CrCl3·6H2O (R-3c): calculated and measured properties

Formation energy: lab: -2420 kJ/mol for CrCl3(H2O)6, or -1.14 eV/atom (formation enthalpy, [Cr(H2O)6]Cl3 isomer, 298 K); -586.2 kcal/mol for Cr(H2O)6Cl3, or -1.155 eV/atom (formation enthalpy, 298 K, violet form); -579 kcal/mol for Cr(H2O)6Cl3, or -1.141 eV/atom (formation enthalpy, 298 K) | calculated: r²SCAN+U+rVV10 -1.183 eV/atom
Density: lab: 1.79 g/cm³ ([Cr(H2O)6]Cl3 isomer) | calculated: r²SCAN+U+rVV10 1.89 g/cm³
Volume: lab: 11.10 Å³/atom (diffraction) | calculated: r²SCAN+U+rVV10 10.66 Å³/atom